Within PET-OMat-S+D3(BJ) (machine-learned potential), layered hexagonal MgMoN2 (+1.6% uniaxial strain along [11-20]) is found to have a volume per atom of 9.6 A^3/atom. Experiment gives unstrained MgMoN2 (P63/mmc) a volume of 9.68 Å³/atom (298 K, diffraction).
SrAg5 (space group F-43m, #216) was studied in PET-OMat-S (machine-learned potential) (remark: without LO-TO splitting), where its ω_max(Γ) equals 202 cm^-1.